Calculated properties

r2SCAN+rVV10 gives Sc4N (C2/c) an average volume per atom of 19.7 Å³/atom.
r²SCAN gives C at an interstitial site in ordered Ba0.5Sr0.5O (R-3m, no. 166) (remark: with one O atom pushed out of its site) a C binding energy (one added atom) of -4.15 eV and a ΔV on adding one C atom of 20.1 Å³.
HSE06 without dispersion (on r2SCAN+rVV10's structures) predicts that InSbSe (Pm, no. 6) (scheme: MBD-FI, parts: layers) has an exfoliation energy per unit area from dispersion-uncorrected HSE06 of 0.9 meV/Å^2.
r2SCAN+U predicts that Ca3MnFe12Ti16O48 (Cm) has a maximum on-site magnetic moment of 4.26 μB, a net magnetization of 0.60 T and an energy of the lowest non-ferromagnetic order relative to the ferromagnetic state of -3 meV per magnetic atom.
r²SCAN predicts that ZnRuO4 (P2/c, no. 13) has a net spin moment of 0.00 μ_B/atom.
r²SCAN gives LaCuS2 (P21/c) an average volume per atom of 20.8 Å³/atom. When it is measured, the volume is 20.70 Å³/atom (diffraction).
r2SCAN+rVV10 gives a (01-12) slab of (SF6)(SeF6)7 (R-3, no. 148) a surface energy σ of 0.11 J/m2.
r²SCAN gives KNa2BN2 (I4/mmm, no. 139) a ρ_calc of 2.26 g/cc, an energy relative to the most stable decomposition products of -36 meV per atom and a cohesive energy per atom of 3.78 eV atom⁻¹.
r²SCAN predicts that Ho3ONSe2 (C2/m, no. 12) (remark: 4f moments left out) has a net spin moment of 0.00 μ_B/atom.
r²SCAN gives Tm2AlSi2 (Immm, no. 71) a ρ_calc of 7.21 g/cc, an energy relative to the most stable decomposition products of -7 meV per atom and an electronic density of states at the Fermi level N(EF) of 0.46 per eV per atom.
r²SCAN predicts that the (10-10) surface of Hf2NbMn8Al (P3m1) has a surface energy σ of 1.96 J/m2.
r2SCAN+rVV10 gives Ti5SiSb2 (I4/mcm, no. 140) a net spin moment of 0.00 μ_B/atom.
r²SCAN predicts that a (111) slab of Fe6SiB2 (Immm, no. 71) has a surface energy σ of 2.12 J/m2.
r²SCAN gives Ag3CdIn (P21/m, no. 11) a net spin moment of 0.00 μ_B/atom.
r2SCAN+rVV10 predicts that Rb3(SeH)Se (P21/c, no. 14) has a formation energy per atom of -1.01 eV atom⁻¹.
r²SCAN predicts that Ba2Ti5O9 (P4/mmm, no. 123) has a formation energy per atom of -3.14 eV atom⁻¹.
HSE06 predicts that Cu2ZnGeTe2Se2 (C2) has a computed direct gap Eg^dir of 0.73 eV and a computed energy gap including spin-orbit interaction of 0.57 eV.
RPBE gives a (110) slab of CsCl-type HfCo an adsorption energy of atomic hydrogen at the GGA-RPBE level of -0.72 eV, a ΔE_ads(OH) at the RPBE level of -1.67 eV and a RPBE adsorption energy of H relative to that of OH of 0.95 eV.
r²SCAN gives MgSe2O5 (Pbcn, no. 60) a ρ_calc of 4.06 g/cc and a cohesive energy per atom of 4.04 eV atom⁻¹.
r²SCAN predicts that MnCdSb (P4/nmm) has an elongation of the Wulff shape of 1, a flatness of the equilibrium crystal shape of 1.08, a percentage of total facet area from the dominant form in the equilibrium morphology of 49 %, a weighted surface energy γ̄ (Wulff shape) of 0.551 J/m2, an E_f of a 5 nm nanoparticle of -0.020 eV atom⁻¹ and an equilibrium morphology sphericity of 0.93.
r2SCAN with the RPA's correction predicts that Pd2Sb (I4/mmm, no. 139) has an average E_f of a set of vacancies after RPA correction of 1.05 eV.
r²SCAN gives Pd13Ga2 (C2/m, no. 12) (slab: large) a r²SCAN adsorption energy of H of -0.67 eV, a r²SCAN adsorption energy of S of -1.65 eV and an E_ads(H) − E_ads(S) (r2SCAN) of 0.98 eV.
r2SCAN+rVV10 predicts that MoZn16Sn15Sb16As16 (P1, no. 1) has a formation energy per atom of -0.12 eV atom⁻¹.
r2SCAN+rVV10 predicts that In2ZrSe3 (P21/m, no. 11) has a bulk modulus K of 24 GPa.
r²SCAN gives melilite-type Nd2Be2SiO7 a ρ_calc of 5.45 g/cc and an energy relative to the most stable decomposition products of -19 meV per atom.
PBEsol gives Zr3Ta2C5 (R-3m, no. 166) a shear modulus of 203 GPa and an elastic modulus (E) of 490 GPa.
r²SCAN gives LiZr3Co8 (R3m, no. 160) an elongation of the Wulff shape of 1, a flatness of the equilibrium crystal shape of 1.04, a percentage of total facet area from the dominant form in the equilibrium morphology of 26 %, a weighted surface energy γ̄ (Wulff shape) of 2.20 J/m2, an E_f of a 5 nm nanoparticle of 0.073 eV atom⁻¹ and an equilibrium morphology sphericity of 0.97.
PBEsol predicts that a (221) slab of A15 Mo3Si (Pm-3n, no. 223) has a workfunction of 4.26 eV.
r²SCAN gives ordered Rb0.5K0.5Cl (R-3m, no. 166) a shear modulus of 9 GPa and an elastic modulus (E) of 24 GPa. In the lab, Rb0.5K0.5Cl (alloy, rock salt, Fm-3m) shows a shear modulus of 8.34 GPa (300 K, Hill average from single-crystal constants, resonance).
r²SCAN gives Zr3AlO (Cmcm, no. 63) an elongation of the Wulff shape of 1.08, a flatness of the equilibrium crystal shape of 1.08, a percentage of total facet area from the dominant form in the equilibrium morphology of 26 %, a weighted surface energy γ̄ (Wulff shape) of 1.774 J/m2, an E_f of a 5 nm nanoparticle of -1.175 eV atom⁻¹ and an equilibrium morphology sphericity of 0.95.
r²SCAN gives LaTiN2 (Pmmn, no. 59) a formation energy per atom of -1.72 eV atom⁻¹.
r²SCAN predicts that Ca3Al2O6 (R-3) has an average volume per atom of 13.7 Å³/atom. Experiment gives Ca3Al2O6 (Pm-3m) a volume of 13.43 Å³/atom (diffraction).